Computed values

MnS in Cmc21, no. 36 | r2SCAN | largest on-site spin moment 4.160 Bohr magnetons; vs experiment: MnS (α, Fm-3m): ordered moment 5 μB (for Mn, 4.2 K)
BiInMn2O6 in R3, no. 146 | PBEsol | largest on-site spin moment 3.652 Bohr magnetons
Li3UO4 in I4/mmm, (100) surface, 11.1 Å film | HSE06 | largest on-site spin moment 1.083 Bohr magnetons
rhombohedral BaTiO3 in R3m, Rb substituting for Ba, 1 in 9 | PBEsol | largest on-site spin moment 0.039 Bohr magnetons
NaNpCO5 in Pmn21, (100) surface, 4.9 Å film | r2SCAN | largest on-site spin moment 1.490 Bohr magnetons
LiNbO3-type ZnSnO3, Ru replacing Sn, 1/8 substitution | PBEsol (remark: doubtful: two programs disagree under PBEsol) | largest on-site spin moment 1.236 Bohr magnetons
LaMoO4 in C2/c | HSE06 | largest on-site spin moment 0.554 Bohr magnetons
VInF3 in C2/m, no. 12, (110) face, 11.1 Å thick film | r2SCAN+D3(BJ)-ATM | largest on-site spin moment 2.018 Bohr magnetons
spinel GeCu2O4 in I41/amd | vdW-DF2 (remark: doubtful: the run may have ended in a false, metastable or unconverged electronic or spin state) | largest on-site spin moment 0.001 Bohr magnetons; vs experiment: ordered moment 0.89 μB (for Cu, 2 K, neutron powder diffraction)
CrI3, sheet | PBEsol | largest on-site spin moment 3.004 Bohr magnetons
BaLu2NiO5 in Immm, no. 71 | HSE06 | largest on-site spin moment 1.704 Bohr magnetons
Cs2ReFBr5 in I4mm, (100) surface, 7.5 Å film | HSE06 (remark: not the ground state) | largest on-site spin moment 1.664 Bohr magnetons